Pb2ZrTiO6 (space group P4mm)
functional: PBE
a: 4.002 Å
density: 7.557 g/cc
mean distance to the closest neighbouring atom: 2.068 Å

Mg3Zn5S4Se4 (space group No. 6), +1.5% [010] uniaxial strain
functional: PBEsol
a: 9.408 Å
b: 4.012 Å
cell parameter along the c axis: 9.404 Å
density: 3.952 g/cc
mean distance to the closest neighbouring atom: 2.388 Å
distance from selenium to the closest atom in its first coordination shell: 2.426 Å

Pt3PdGe2Si2 (space group Pm)
functional: r2SCAN
a: 5.674 Å
b: 3.628 Å
cell parameter along the c axis: 6.111 Å
density: 11.79 g/cc
mean distance to the closest neighbouring atom: 2.446 Å
β angle of the conventional unit cell: 90.09 degrees

InGaO3 (space group No. 161), +3% [0001] uniaxial strain
functional: PBEsol
a: 5.229 Å
cell parameter along the c axis: 14.21 Å
density: 6.885 g/cc
mean distance to the closest neighbouring atom: 1.982 Å
distance from gallium to the closest atom in its first coordination shell: 1.947 Å
distance from Ga to its farthest first-shell neighbor: 2.126 Å

In2GaTe2Se (space group No. 71), +1.5% [010] uniaxial strain
functional: r2SCAN
a: 4.205 Å
b: 6.200 Å
cell parameter along the c axis: 12.57 Å
density: 6.420 g/cc
mean distance to the closest neighbouring atom: 2.916 Å
distance from gallium to the closest atom in its first coordination shell: 2.942 Å

Sc3NiSi3 (space group No. 12), -3% isotropic strain within the (001) plane
functional: PBEsol
a: 9.437 Å
b: 3.826 Å
cell parameter along the c axis: 12.88 Å
density: 4.201 g/cc
mean distance to the closest neighbouring atom: 2.470 Å
distance from nickel to the closest atom in its first coordination shell: 2.243 Å

HfVO4 (space group No. 7), -2% isotropic strain within the (001) plane
functional: PBEsol
a: 4.792 Å
b: 4.755 Å
cell parameter along the c axis: 5.380 Å
density: 7.996 g/cc
mean distance to the closest neighbouring atom: 1.880 Å
distance from vanadium to the closest atom in its first coordination shell: 1.802 Å

SnSi2Ge3 (space group No. 44), -2.4% isotropic strain within the (001) plane
functional: PBEsol
a: 3.945 Å
b: 11.82 Å
cell parameter along the c axis: 5.833 Å
density: 4.794 g/cc
mean distance to the closest neighbouring atom: 2.407 Å
distance from tin to the closest atom in its first coordination shell: 2.578 Å

Al3B2As3Bi2 (space group No. 160), P = 4 GPa
functional: PBE
a: 3.901 Å
cell parameter along the c axis: 49.10 Å
density: 5.737 g/cc
mean distance to the closest neighbouring atom: 2.341 Å
average distance from the Bi site to its 4 nearest neighbors: 2.507 Å

BeV2In2 (space group Cmce)
functional: PBE
a: 5.433 Å
b: 18.20 Å
cell parameter along the c axis: 6.806 Å

CoAl4 (space group No. 87)
functional: PBEsol
a: 6.069 Å
cell parameter along the c axis: 3.771 Å
density: 3.990 g/cc
mean distance to the closest neighbouring atom: 2.642 Å
distance from aluminum to the closest atom in its first coordination shell: 2.633 Å
distance from Al to its farthest first-shell neighbor: 2.799 Å

Dy11Co4SnGe5 (space group Cm)
functional: PBE
a: 17.84 Å
b: 4.138 Å
cell parameter along the c axis: 13.57 Å
β angle of the conventional unit cell: 106.1 degrees

CdAl2SnSb4 (space group Cm)
functional: PBEsol
a: 14.85 Å
b: 4.474 Å
cell parameter along the c axis: 7.744 Å
density: 5.059 g/cc
mean distance to the closest neighbouring atom: 2.698 Å
β angle of the conventional unit cell: 99.87 degrees

NbWSe3Te (space group No. 156)
functional: PBE+D3(BJ)
a: 3.386 Å
cell parameter along the c axis: 12.98 Å
density: 8.261 g/cc
mean distance to the closest neighbouring atom: 2.595 Å
distance from niobium to the closest atom in its first coordination shell: 2.565 Å
distance from Nb to its farthest first-shell neighbor: 2.772 Å

Li2AgNbO4 (space group No. 187), P = 12 GPa
functional: PBEsol
a: 3.435 Å
cell parameter along the c axis: 8.730 Å
density: 5.187 g/cc
mean distance to the closest neighbouring atom: 1.959 Å
distance from oxygen to the closest atom in its first coordination shell: 1.879 Å
distance from O to its farthest first-shell neighbor: 2.044 Å

Nb2MoO6 (space group No. 136)
functional: r2SCAN
a: 4.923 Å
cell parameter along the c axis: 8.583 Å
density: 6.032 g/cc
mean distance to the closest neighbouring atom: 2.016 Å
distance from molybdenum to the closest atom in its first coordination shell: 2.058 Å
distance from Mo to its farthest first-shell neighbor: 2.095 Å

α-Mg
functional: PBEsol
a: 3.188 Å
cell parameter along the c axis: 5.106 Å
density: 1.796 g/cc
mean distance to the closest neighbouring atom: 3.148 Å
distance from magnesium to the closest atom in its first coordination shell: 3.148 Å
distance from Mg to its farthest first-shell neighbor: 3.188 Å
experiment: a = 3.203, c = 5.199 Å (hexagonal), density 1.8 g/cm³ (fibre or wire)

La2Mn17C2 (space group No. 12)
functional: PBE
a: 9.642 Å
b: 8.798 Å
cell parameter along the c axis: 6.480 Å
β angle of the conventional unit cell: 98.30 degrees

Li3Ni3TeO8 (space group No. 166), -0.8% isotropic strain within the (0001) plane
functional: PBEsol
a: 5.865 Å
cell parameter along the c axis: 14.61 Å
density: 5.178 g/cc
mean distance to the closest neighbouring atom: 1.982 Å
distance from nickel to the closest atom in its first coordination shell: 1.960 Å
distance from Ni to its farthest first-shell neighbor: 2.067 Å

delta-HAlO2 (space group No. 31), P = 2.5 GPa
functional: PBE
a: 2.851 Å
b: 4.229 Å
cell parameter along the c axis: 4.738 Å
density: 3.487 g/cc
mean distance to the closest neighbouring atom: 1.363 Å
distance from oxygen to the closest atom in its first coordination shell: 1.047 Å
experiment: HAlO2 (Pmn21): a = 2.83 Å (single crystal, 295 K, single-crystal X-ray diffraction, on the paper's own axes); HAlO2 (δ, Pmn21) at ambient pressure: density 3.533 g/cm³

Ti2Nb5 (space group No. 12), +1% isotropic strain within the (001) plane
functional: PBE
a: 19.19 Å
b: 4.679 Å
cell parameter along the c axis: 2.825 Å
density: 7.375 g/cc
mean distance to the closest neighbouring atom: 2.820 Å
distance from niobium to the closest atom in its first coordination shell: 2.809 Å

Ti3W3Sb2 (space group No. 155)
functional: PBEsol
a: 7.190 Å
cell parameter along the c axis: 8.798 Å
density: 11.87 g/cc
mean distance to the closest neighbouring atom: 2.606 Å

KMgSb (space group P4/nmm), -4.5% biaxial strain in the (110) plane
functional: LDA
a: 4.685 Å
cell parameter along the c axis: 7.686 Å
density: 3.655 g/cc
mean distance to the closest neighbouring atom: 3.017 Å
distance from magnesium to the closest atom in its first coordination shell: 2.845 Å
distance from Mg to its farthest first-shell neighbor: 2.845 Å
experiment: unstrained KMgSb (P4/nmm): a = 4.812, c = 8.202 Å

Ge3C (space group No. 156)
functional: PBEsol
a: 3.598 Å
cell parameter along the c axis: 12.16 Å
density: 5.599 g/cc
mean distance to the closest neighbouring atom: 2.117 Å
distance from germanium to the closest atom in its first coordination shell: 1.981 Å
distance from Ge to its farthest first-shell neighbor: 2.455 Å

TiSiC2 (space group No. 186)
functional: PBEsol
a: 3.226 Å
cell parameter along the c axis: 10.28 Å
density: 3.581 g/cc
mean distance to the closest neighbouring atom: 1.915 Å

2H-AgGaO2 (space group P63/mmc), -1.2% biaxial strain in the (0001) plane
functional: PBE
a: 3.002 Å
cell parameter along the c axis: 12.58 Å
density: 7.091 g/cc
mean distance to the closest neighbouring atom: 2.040 Å
distance from silver to the closest atom in its first coordination shell: 2.117 Å
distance from Ag to its farthest first-shell neighbor: 2.117 Å

Au4Cu2Pd3Sn3 (space group No. 156)
functional: PBE
a: 4.152 Å
cell parameter along the c axis: 16.24 Å
density: 10.89 g/cc
mean distance to the closest neighbouring atom: 2.616 Å

Tm3Mn2C6 (space group P63/m)
functional: PBE
a: 8.034 Å
cell parameter along the c axis: 4.890 Å

AgInBi (space group No. 44), +1% [010] uniaxial strain
functional: r2SCAN
a: 3.192 Å
b: 4.410 Å
cell parameter along the c axis: 10.72 Å
density: 9.497 g/cc
mean distance to the closest neighbouring atom: 3.123 Å
distance from bismuth to the closest atom in its first coordination shell: 3.192 Å

AlIn5As6 (space group No. 8)
functional: PBEsol
a: 7.358 Å
b: 12.75 Å
cell parameter along the c axis: 7.361 Å
density: 5.360 g/cc
mean distance to the closest neighbouring atom: 2.557 Å
β angle of the conventional unit cell: 109.4 degrees

MoAl5 (space group No. 182), +1% [0001] uniaxial strain
functional: r2SCAN
a: 4.861 Å
cell parameter along the c axis: 8.914 Å
density: 4.204 g/cc
mean distance to the closest neighbouring atom: 2.753 Å
distance from molybdenum to the closest atom in its first coordination shell: 2.750 Å
distance from Mo to its farthest first-shell neighbor: 2.806 Å
experiment: unstrained MoAl5 (P6322): a = 4.912, c = 8.86 Å (diffraction); unstrained MoAl5 (phase not stated): density 3.981 g/cm³ (X-ray)

BiSb3Se2Te4, nanosheet
functional: PBE
a: 4.255 Å
b: 7.382 Å
mean distance to the closest neighbouring atom: 3.002 Å
z_max − z_min of the atomic positions: 7.169 Å
distance from selenium to the closest atom in its first coordination shell: 3.024 Å
distance from Se to its farthest first-shell neighbor: 3.114 Å